r²SCAN run on theta-TaN (P-6m2) (remark: without LO-TO splitting) finished: highest optical phonon frequency at Γ = 548 cm-1
PET-MAD-S 1.6 (machine-learned potential) run on cubic SrTiO3 (Pm-3m) (remark: without LO-TO splitting) finished: highest optical phonon frequency at Γ = 521 cm-1 [observed: highest zone-centre phonon 546 cm⁻¹ (cubic perovskite, earlier experimental reports)]
MACE-MPA-0+D3(BJ) (machine-learned potential) run on rhombohedral MgGeN2 (R3m, no. 160), +0.8% biaxial strain parallel to (0001) (remark: without LO-TO splitting) finished: highest optical phonon frequency at Γ = 795 cm-1
PBEsol run on CsPbBr2I (P4/mmm), +0.8% uniaxial strain along [110] (remark: without LO-TO splitting) finished: highest optical phonon frequency at Γ = 88 cm-1
PBE run on tetragonal SnSi3Ge4 (P-4m2, no. 115), under uniaxial strain of -0.8% in the [001] direction (remark: without LO-TO splitting) finished: highest optical phonon frequency at Γ = 381 cm-1
LDA run on tetragonal HfO2 (P42/nmc, no. 137), under uniaxial strain of +1.6% in the [100] direction (remark: without LO-TO splitting) finished: highest optical phonon frequency at Γ = 679 cm-1 [observed: unstrained HfO2 (P21/c): highest zone-centre phonon 773 cm⁻¹ (Raman scattering)]
PBE run on rhombohedral AgCoO2 (R-3m, no. 166) (remark: without LO-TO splitting) finished: highest optical phonon frequency at Γ = 614 cm-1
GFN1-xTB (tight binding) run on wurtzite InN (P63mc), +2% biaxial strain in the (10-10) plane (remark: without LO-TO splitting) finished: highest optical phonon frequency at Γ = 423 cm-1 [observed: InN (F-43m): highest zone-centre phonon 457 cm⁻¹ (film, Raman scattering)]